DFT results

Crystal & Symmetry & System & Method & Remark & net magnetization [μB per atom] & observed \\
\hline
NbTaCo$_3$Ir & No. 160 & - & DFT-HSE06 & - & 1.08 & - \\
Cr4AsP & P4/mmm & 1 + 1 superlattice & DFT (LDA) & not the ground state & 0.94 & - \\
ZrMnZn$_3$Hg & No. 160 & - & DFT-r2SCAN & - & 0.32 & - \\
VCrSnC & No. 164 & - & MS-B86bl & - & 0.40 & - \\
Fe$_2$Pt$_2$NiAuCu$_2$ & No. 115 & superlattice period 1 + 1 & DFT-PBEsol & - & 0.94 & - \\
LaYCo$_2$Bi$_4$ & No. 99 & superlattice period 1 + 1 & DFT-r2SCAN & - & 0.33 & - \\
CsKRuI$_6$ & No. 166 & superlattice period 2 + 2 & DFT-PBEsol & - & 0.22 & - \\
MnPtSe4 & C2/m & - & r2SCAN+rVV10 & - & 0.52 & - \\
Sr2MnZnO2SeS & P3m1 & 2 + 2 superlattice & DFT-HSE06 & - & 0.62 & - \\
MoCo$_3$Ni$_4$ & No. 139 & - & TASK & - & 0.90 & - \\
Cd$_4$CoCu$_3$ & No. 123 & - & DFT-HSE06 & - & 0.24 & - \\
LaZrMn$_4$ & No. 51 & superlattice period 2 + 2 & DFT-PBEsol & - & 0.66 & - \\
Cu2AlFeS4 & I-4 & - & DFT-r2SCAN & - & 0.62 & - \\
GdIr3C & Pm-3m & - & DFT-PBEsol & - & 1.40 & - \\
Cs$_2$NiRhS$_4$ & No. 13 & superlattice period 2 + 2 & HISS & - & 0.12 & - \\
ordered Hf$_{0.5}$Ti$_{0.5}$I$_{2.5}$Br$_{0.5}$ & No. 38 & superlattice period 2 + 2 & HSE06+D3(BJ) & doubtful & 0.12 & - \\
CeCuOS & No. 129 & - & DFT-r2SCAN & - & 0.25 & - \\
TaNbFe2Ni4 & P4/mmm & 1 + 1 superlattice & SCAN & - & 0.23 & - \\
Rh$_6$FeIr & No. 187 & superlattice period 1 + 1 & r2SCAN+SOC & - & 0.62 & - \\
CrFeNi8 & P4/n & 2 + 2 superlattice & DFT-r2SCAN & - & 1.11 & - \\
Ni$_4$CuAu & No. 164 & superlattice period 1 + 1 & DFT-r2SCAN & - & 0.47 & - \\
Mn$_2$CoIn & No. 216 & - & MS2 & not the ground state & 2.00 & saturation moment per atom 0.475 μB (polycrystal, 5 K, SQUID) \\
V2Cr2GaSnC2 & P-3m1 & 2 + 2 superlattice & MS-B86bl & - & 0.23 & - \\
CaUSi$_4$ & No. 119 & superlattice period 1 + 1 & DFT-PBEsol & - & 0.34 & - \\